Computed values

| Compound | Symmetry | System | Method | Remark | Result | measured |
|---|---|---|---|---|---|---|
| Rb2PdI6 | I4/m, #87 | neutral I on the Pd site, 36 atoms/cell | vdW-DF-cx | doubtful | total spin magnetic moment of the cell 0.491 μB; highest spin moment of any atom 0.103 μB | - |
| LaAuGe | P-6m2, #187 | (11-20) surface, 4.4 Å thick | r2SCAN+SOC | - | electronic DOS in a window of about ±0.2 eV centered on the Fermi energy 0.887 states/eV per atom | - |
| Pd3NiSi4 | Pm, #6 | neutral Si monovacancy (site 3 of 4), 32-atom host supercell, chemical potentials taken from the elemental phases | r2SCAN+SOC | doubtful: it includes the strain energy of another functional's geometry | ΔEf 0.71 eV | - |
| ordered VCl1.5Br1.5 | P-62m, #189 | Ti at the vanadium position, 16.7% Ti doping | r2SCAN+D3(BJ) | - | electronic DOS in a window of about ±0.4 eV centered on the Fermi energy 0.443 states/eV per atom; degree of spin polarisation around EF 99.26 %; total spin magnetic moment of the cell 11 μB; highest spin moment of any atom 2.115 μB | - |
| LaIrSbO | P4/nmm, #129 | - | SevenNet-l3i5 (machine-learned potential) | without LO-TO splitting | highest-frequency Γ mode without LO–TO splitting 370 cm-1 | - |
| Mg4Pd2Sn5 | P2/m, #10 | Ga at the Sn position (site 2 of 3), site fraction 1/15 | MS2 | - | electronic DOS in a window of about ±0.4 eV centered on the Fermi energy 0.375 states/eV per atom | - |
| Ca6PtO8 | Fm-3m, #225 | neutral O monovacancy (6-fold site), 30 atoms/cell | HSE06 | - | calculated largest eigenvalue gap in the neighborhood of the Fermi level 2.722 eV; total spin magnetic moment of the cell 0.000 μB; highest spin moment of any atom 0.000 μB | - |
| W2VSnS8 | Cm, #8 | Mo at the W position (site 1 of 2), site fraction 1/4 | HSE06 | doubtful: it includes the strain energy of another functional's geometry | energy of substitution -0.18 eV | - |
| In3P2As | Pmm2, #25 | S at the As position, site fraction 1/4 | PET-MAD-S 1.6+D3(BJ) (machine-learned potential) | - | energy of substitution -0.53 eV | - |
| Pt3Sn | P63/mmc, #194 | - | r2SCAN+SOC | - | electronic DOS in a window of about ±0.2 eV centered on the Fermi energy 0.445 states/eV per atom | - |
| Mg2GaAl3O8 | R3m, #160 | neutral Al on the Mg site (6-fold site), 56-atom host supercell, chemical potentials taken from the elemental phases | r2SCAN | - | ΔEf 1.10 eV | - |
| Ta3V2C5 | I4/mmm, #139 | - | PBEsol | - | V/N 10.2 Å³ per atom | - |
| Sr2Pt5Ag5 | Pmmm, #47 | Au at the Pt position (next to 5 Ag and 3 Pt), site fraction 1/10 | HSE06 | doubtful: it includes the strain energy of another functional's geometry | energy of substitution 0.08 eV | - |
| Hf5VRu4 | P4/mmm, #123 | (110) surface, 9.1 Å thick | PBEsol | doubtful | electronic DOS in a window of about ±0.2 eV centered on the Fermi energy 0.729 states/eV per atom; degree of spin polarisation around EF 1.12 %; highest spin moment of any atom 1.627 μB | - |
| KRh2P2 | I4/mmm, #139 | - | PBEsol | - | V/N 19.4 Å³ per atom | volume 19.59 Å³/atom (diffraction) |
| dittmarite-type KH2NiPO5 | - | - | PBEsol+DMFT | - | largest long-lived d-shell local moment in the paramagnetic state 1.890 μB; largest equal-time local magnetic moment of any d shell 1.918 μB | - |
| Sc3Pt3CuGe2 | P-62m, #189 | - | PET-MAD-S 1.6 (machine-learned potential) | - | frequency of the lowest Γ-point optical mode (negative values denote imaginary frequencies) 37.99 cm-1 | - |
| BaPd2SnSb | P21/m | - | r2SCAN | doubtful | electronic DOS in a window of about ±0.2 eV centered on the Fermi energy 0.444 states/eV per atom | - |
| Cs2Po5 | C2/m, #12 | (001) surface, 15.9 Å thick | vdW-DF-C09 | - | valence band maximum below the vacuum level 3.00 eV | - |
| BaRu2O6 | Pbam, #55 | - | MACE-MPA-0 (machine-learned potential) | - | V/N 13.5 Å³ per atom | - |
| Hf3Zn2 | P4/mmm, #123 | (110) surface, 9.1 Å thick | r2SCAN+SOC | - | WF 4.27 eV | - |
| La4PdNi | P4/mcc, #124 | (101) surface, 7.1 Å thick | r2SCAN | - | electronic DOS in a window of about ±0.2 eV centered on the Fermi energy 0.988 states/eV per atom | - |
| ScNi2Ge2 | I4/mmm, #139 | (100) surface, 3.9 Å thick | PBEsol+DMFT | - | largest long-lived d-shell local moment in the paramagnetic state 0.047 μB; largest equal-time local magnetic moment of any d shell 0.984 μB; quasiparticle mass enhancement 1.147 | - |
| LaCuO3 | Pbcm | - | SevenNet-0 (machine-learned potential) | - | frequency of the lowest Γ-point optical mode (negative values denote imaginary frequencies) 59.10 cm-1 | - |
| TaS2 | R-3m, #166 | Ag at the Ta position, site fraction 1/8 | r2SCAN+rVV10 | - | energy of substitution 4.12 eV | - |
| Ba2ThAg2Se5 | C2/m, #12 | (100) surface, 19.0 Å thick | r2SCAN | - | valence band maximum below the vacuum level 4.38 eV | - |
| Zr2VSe6 | - | Br substituting for Se in a sheet, 1 in 24 | EV93 | - | WF 5.09 eV | - |
| 4H-NbSe2 | - | Al at the Nb position (site 3 of 3), site fraction 1/12 | HISS | - | electronic DOS in a window of about ±0.4 eV centered on the Fermi energy 0.558 states/eV per atom | - |
| Ge2TeS2 | Cc, #9 | neutral Te monovacancy, 30-atom host supercell, chemical potentials taken from the elemental phases | PBEsol+D3(BJ) | doubtful: it includes the strain energy of another functional's geometry | ΔEf 0.88 eV | - |
| HfNiAuAl | P-3m1, #164 | (10-10) surface, 3.7 Å thick | r2SCAN+rVV10 | - | electronic DOS in a window of about ±0.2 eV centered on the Fermi energy 0.741 states/eV per atom | - |
| NaCl-type NpSb | - | (001) surface, 18.4 Å thick | PBEsol+D3(BJ)-ATM | - | WF 4.15 eV | - |
| Zr3Fe2Rh | - | (110) film, about 9 Å thick ({110} on the underlying cubic axes), with Ru for the outermost Fe | PBEsol+DMFT | - | largest long-lived d-shell local moment in the paramagnetic state 0.376 μB; largest equal-time local magnetic moment of any d shell 1.758 μB; quasiparticle mass enhancement 1.226 | - |